cubic perovskite barium titanate, under biaxial strain of -4.5% in the (110) plane / GLLB-SC / hole conductivity effective mass (directional harmonic mean) 0.689 mₑ
rock-salt vanadium nitride / PET-MAD-S 1.6 (machine-learned potential) / cell volume per atom 9 A^3/atom; vs measured: volume = 8.77 Å³/atom (diffraction)
rhombohedral C₇Ta₅W₂ in R-3m, No. 166, uniaxial [1-100] strain of -2% / PET-OMat-S (machine-learned potential) / cell volume per atom 11 A^3/atom
GeBiSbTe4 in P2, +2.4% biaxial strain in the (001) plane / PBE / d_max from Bi to its first coordination shell 3.537 Å / lattice strain perpendicular to the (001) planes -2.070 %